Computed values

| crystal | symmetry | case | experimental value | functional | remark | V/N [Å³ per atom] |
|---|---|---|---|---|---|---|
| FeCoO2 | P4/mmm | - | - | PBEsol | not the ground state | 9.4 |
| NbRhCoAg | Pmmm, No. 47 | biaxially strained by +1% in the (001) plane | - | PET-MAD-S 1.6 (machine-learned potential) | - | 14.5 |
| AuMn2VO4 | Pmmm | - | - | LDA | - | 10.8 |
| R8 Ge | R-3, No. 148 | - | Ge (Fd-3m): volume 22.64 Å³/atom (298 K, diffraction) | GFN1-xTB (tight binding) | - | 22.4 |
| TiNb6N7 | R-3m, No. 166 | - | - | PBEsol | - | 10.3 |
| LaTiO2Se | P4/mmm | - | - | PET-OMAD-S (machine-learned potential) | - | 16.2 |
| Dy4CrCd | F-43m, No. 216 | - | - | PBE | - | 26.7 |
| Cd2SSe | Cm, No. 8 | Cm-ordered, unlike-pair fraction 56% | - | revPBE+D3(BJ) | - | 26.7 |
| W2AlNi | Pmm2 | at 8 GPa | - | SevenNet-l3i5 (machine-learned potential) | - | 14.2 |
| CrFeB8 | C2/m | - | - | PET-OMat-S (machine-learned potential) | - | 7.4 |
| InBSb2 | P-4m2, No. 115 | biaxially strained by +3% in the (100) plane | - | PBE+D4 | - | 26.5 |
| AuCuZn2Si2 | F222, No. 22 | - | - | PBEsol | - | 15.0 |
| InGaNAs | P3m1, No. 156 | biaxially strained by +1% in the (11-20) plane | - | r²SCAN | - | 19.2 |
| SnGe2S3 | P4/mmm | - | - | LDA | - | 20.6 |
| Ti3NiSi4 | Pm | -1% biaxial strain in the (001) plane | - | PBEsol | - | 13.7 |
| Pb4SeTe3 | R-3m, No. 166 | - | - | PBE | - | 33.9 |
| W2Mo2SSe7 | P3m1 | - | - | GFN1-xTB (tight binding) | - | 19.0 |
| YSc2InN4 | R-3m, No. 166 | [0001] axis strained uniaxially by -3.6% | - | PET-MAD-S 1.6+D3(BJ) (machine-learned potential) | - | 12.0 |
| Sr2SnTiO6 | Pmm2, No. 25 | - | - | PBEsol | doubtful | 12.6 |
| LiOH | P4/nmm, No. 129 | - | volume 9.08 Å³/atom (diffraction) | PBEsol+D3(BJ)-ATM | - | 8.2 |
| RuNiSi4 | P4/mmm | - | - | LAK | - | 14.1 |
| In3GaNAs3 | Pmm2, No. 25 | - | - | r²SCAN | - | 23.3 |
| rock-salt NaF | - | biaxially strained by -1% in the (111) plane | unstrained NaF (Fm-3m): volume 12.44 Å³/atom (303 K, diffraction) | PET-OMat-S+D3(BJ) (machine-learned potential) | - | 12.2 |
| WC-type TaN | - | biaxially strained by -2.4% in the (0001) plane | unstrained TaN (P-6m2): volume 10.78 Å³/atom (diffraction) | PBEsol | - | 10.2 |
| Zn2SSe | P3m1, No. 156 | - | - | LDA+U | - | 20.3 |
| BaHfTi2O7 | Imma, No. 74 | - | - | r²SCAN | - | 12.3 |
| HfTi5N6 | C2/m, No. 12 | biaxially strained by -0.8% in the (010) plane | - | LDA | - | 9.4 |
| NbWV2Ge8 | Pmmm, No. 47 | - | - | PBE+rVV10L | - | 15.4 |
| As2S3 | R-3m, No. 166 | - | As2S3 (P21/c): volume 23.14 Å³/atom (diffraction) | r2SCAN+rVV10 | - | 20.3 |
| Sn7Si | Cm, No. 8 | - | - | PBEsol | - | 32.7 |
| Cd2SbNbAs4 | Pmm2, No. 25 | - | - | revTPSS | - | 28.2 |
| RuCrCN | P6_3mc, No. 186 | under 7.5 GPa pressure | - | r2SCAN+rVV10 | - | 8.9 |